Formula; Symmetry; System; Theory; Result; measured
CaLaIO6; #163; -; DFT-PBE; net magnetization 0.00 μB/atom; -
AlCrSbO6; #12; -; r2SCAN+U; formation enthalpy -2.27 eV per atom; -
manganese sulfide; #194; -; r2SCAN+rVV10; mean atomic volume 16.8 Å^3/atom; MnS (F-43m): volume = 21.95 Å³/atom (diffraction)
V2CH; #60; -; DFT-r2SCAN; "G 163 GPa; modulus of elasticity in tension 408 GPa"; -
iron(II) oxide; #2; -; DFT-r2SCAN; formation enthalpy -1.26 eV per atom; FeO (Fm-3m): formation enthalpy = -64.3 kcal/mol (291 K)
LaNi2P2; #139; -; DFT-r2SCAN; bulk elastic modulus 102 GPa; -
Ca2SnN2; #64; -; DFT-r2SCAN; mean atomic volume 17.1 Å^3/atom; -
Li4AgCl5; #82; -; DFT-HSE06; computed band gap 5.45 eV; -
NaMn2AsO6; R3; element: Na; DFT-r2SCAN; "mean binding energy of sodium in the compound 3.02 eV per atom; V_avg for 100% Na extraction 3.02 V; Na-induced volumetric strain with respect to the empty framework 11.8 %; decomposition energy after full sodium extraction (negative if stable) 78 meV per atom; average voltage for full Na extraction 3.02 V"; -
BaP2N4; #182; -; DFT-r2SCAN; "G 87 GPa; modulus of elasticity in tension 220 GPa"; -
ZnCrO3; #2; -; r2SCAN+rVV10; "largest local moment 1.66 μ_B; magnetisation μ_0M 0.47 T; energy of the lowest non-ferromagnetic order relative to the ferromagnetic state 22 meV per magnetic atom"; -
HfPdGe; #186; -; DFT-r2SCAN; "ρ 11.35 g/cm^3; energy above the convex hull of competing phases 83 meV per atom; cohesive energy E_c 5.56 eV per atom; Fermi-level density of states 0.24 per eV per atom"; -
Rb2NiF5; #123; -; r2SCAN+U; ρ 3.75 g/cm^3; -
Ca3MnN3; #63; -; DFT-r2SCAN; "ρ 3.39 g/cm^3; energy above the convex hull of competing phases -48 meV per atom; cohesive energy E_c 4.45 eV per atom"; -
MnVO3; Cmcm; -; DFT-r2SCAN; "largest local moment 3.90 μ_B; magnetisation μ_0M 1.17 T; spin polarization ratio at the Fermi energy (absolute value) 7 %; energy of the lowest non-ferromagnetic order relative to the ferromagnetic state 23 meV per magnetic atom"; -
Cs2HfSe3; #12; -; DFT-PBE; formation enthalpy -1.34 eV per atom; -